{"compound": "C7H5ClO2", "space_group": "P21, no. 4", "method": "rVV10", "remark": "doubtful: the cell isn't fully relaxed", "V/N [Å³/atom]": 10.4, "expt.": "volume 11.10 Å³/atom (298 K, diffraction)"}
{"compound": "NbIr", "space_group": "P4/mmm", "system": "-2.4% biaxial strain in the (100) plane", "method": "vdW-DF3-opt2", "V/N [Å³/atom]": 15.4, "expt.": "unstrained NbIr (P4/mmm): volume 15.66 Å³/atom (diffraction)"}
{"compound": "GdMnRuGe2", "space_group": "I-4m2, no. 119", "method": "PBEsol", "V/N [Å³/atom]": 17.0}
{"compound": "Y3PtLi2", "space_group": "P-3m1, no. 164", "method": "PBEsol", "V/N [Å³/atom]": 22.0}
{"compound": "C6Br6", "space_group": "P21/c, no. 14", "system": "under biaxial strain of +0.75% in the (100) plane", "method": "r2SCAN+D3(BJ)", "V/N [Å³/atom]": 21.2}
{"compound": "Sc4Ir3", "space_group": "R-3m, no. 166", "system": "-0.5% axial strain in the [11-20] direction", "method": "PET-OMat-S (machine-learned potential)", "V/N [Å³/atom]": 18.9}
{"compound": "MgCd2Sc6In3", "space_group": "C2/m, no. 12", "method": "mBEEF", "V/N [Å³/atom]": 22.3}
{"compound": "W2SSe3", "space_group": "Cm, no. 8", "method": "GFN1-xTB (tight binding)", "V/N [Å³/atom]": 18.3}
{"compound": "La3Si2C2", "space_group": "I4/mmm, no. 139", "method": "HSE06", "V/N [Å³/atom]": 21.5}
{"compound": "Pd5Ag2Te", "space_group": "I4mm", "method": "HSE06", "V/N [Å³/atom]": 16.6}
{"compound": "MnNi6Ga", "space_group": "P4/mmm, no. 123", "method": "SevenNet-0 (machine-learned potential)", "V/N [Å³/atom]": 11.3}
{"compound": "C2H6Hg", "space_group": "P21/c, no. 14", "method": "rVV10", "V/N [Å³/atom]": 10.7}
{"compound": "Al5P2As3", "space_group": "I-4m2, no. 119", "system": "at 2 GPa", "method": "r2SCAN", "V/N [Å³/atom]": 21.4}
{"compound": "Ti2CrIr2CuGa2", "space_group": "P-4m2", "system": "P-4m2 order with 67% unlike pairs", "method": "MACE-MPA-0 (machine-learned potential)", "V/N [Å³/atom]": 14.2}
{"compound": "InAl2As3", "space_group": "Cm, no. 8", "system": "chemically ordered, Cm", "method": "AM05", "V/N [Å³/atom]": 24.7}
{"compound": "Rh6PdCu", "space_group": "C2/m", "system": "+1.5% biaxial strain in the (001) plane", "method": "PBEsol", "V/N [Å³/atom]": 13.6}
{"compound": "ZrAgIn", "space_group": "P-62m, no. 189", "method": "N12", "V/N [Å³/atom]": 20.1}
{"compound": "anti-Ruddlesden–Popper Ca4As2O", "space_group": "I4/mmm, no. 139", "system": "under biaxial strain of -0.75% in the (100) plane", "method": "r2SCAN", "V/N [Å³/atom]": 22.5}
{"compound": "Li2NbF6", "space_group": "P-31m, no. 162", "method": "SCAN+rVV10", "V/N [Å³/atom]": 10.4, "expt.": "volume 10.95 Å³/atom (diffraction)"}
{"compound": "NpRh2Ge2", "space_group": "I4/mmm, no. 139", "method": "BEEF-vdW", "remark": "doubtful: the cells may be in different spin or electronic states, so their differences needn't come from the stated change", "V/N [Å³/atom]": 18.2}
{"compound": "RuI3", "space_group": "P-31m, no. 162", "method": "BEEF-vdW", "V/N [Å³/atom]": 37.4}
{"compound": "Zr2PbC", "space_group": "P63/mmc", "method": "r2SCAN", "V/N [Å³/atom]": 18.7}
{"compound": "Ga3Al2P4Sb", "space_group": "R3m", "system": "-2.25% biaxial strain in the (11-20) plane", "method": "PBEsol", "V/N [Å³/atom]": 21.1}
{"compound": "Mg2CuScS4", "space_group": "Fmm2", "method": "PET-OMAD-S (machine-learned potential)", "V/N [Å³/atom]": 21.4}
{"compound": "YCuSnS3", "space_group": "P21/m, no. 11", "system": "under biaxial strain of +1.5% in the (001) plane", "method": "PET-OMAD-S (machine-learned potential)", "V/N [Å³/atom]": 21.0}
{"compound": "TiWMn", "space_group": "I4mm, no. 107", "system": "under biaxial strain of +1% in the (110) plane", "method": "PBEsol", "V/N [Å³/atom]": 13.9}
{"compound": "PdNiAu6", "space_group": "I4/mmm, no. 139", "system": "under biaxial strain of -2% in the (001) plane", "method": "EAM (force field)", "V/N [Å³/atom]": 15.9}
{"compound": "ScTe", "space_group": "P63/mmc", "system": "+2% biaxial strain in the (0001) plane", "method": "MACE-MPA-0 (machine-learned potential)", "V/N [Å³/atom]": 25.9, "expt.": "unstrained ScTe (P63/mmc): volume 24.71 Å³/atom (293 K, diffraction)"}
{"compound": "Sn6CuTeSe", "space_group": "P-6, no. 174", "method": "r2SCAN+SOC", "V/N [Å³/atom]": 26.4}
{"compound": "Zr2MnCu", "space_group": "Immm, no. 71", "system": "under biaxial strain of -1.5% in the (001) plane", "method": "r2SCAN", "V/N [Å³/atom]": 16.4}
{"compound": "Mg5Y", "space_group": "P6/mmm, no. 191", "method": "MACE-MPA-0 (machine-learned potential)", "V/N [Å³/atom]": 25.4}
{"compound": "Cd4MgO5", "space_group": "R3m, no. 160", "system": "at 8 GPa", "method": "PET-OMat-S (machine-learned potential)", "V/N [Å³/atom]": 14.9}